crystal & space group & system & measured & theory & volume [Å³/atom] \\
\hline
Ca3GeS & Pm-3m & - & - & MACE-MPA-0 (machine-learned potential) & 28.5 \\
HfMnW & #74 & - & - & SevenNet-0 (machine-learned potential) & 16.5 \\
L21 MnNi$_{2}$Si & - & - & - & PET-OMat-S (machine-learned potential) & 11.5 \\
AsTe & #194 & initially NiAs-type & - & r²SCAN & 25.9 \\
K$_{2}$CuFeH$_{6}$ & #123 & - & - & AM05 & 10.8 \\
rock-salt HfN & Fm-3m & - & volume = 11.53 Å³/atom (diffraction) & GGA-PBE & 11.8 \\
As$_{2}$Se$_{5}$ & #43 & - & - & GGA-PBEsol & 29.3 \\
SnSi$_{3}$ & #160 & ε_[0001] = -3%, uniaxial & - & RPBE & 24.2 \\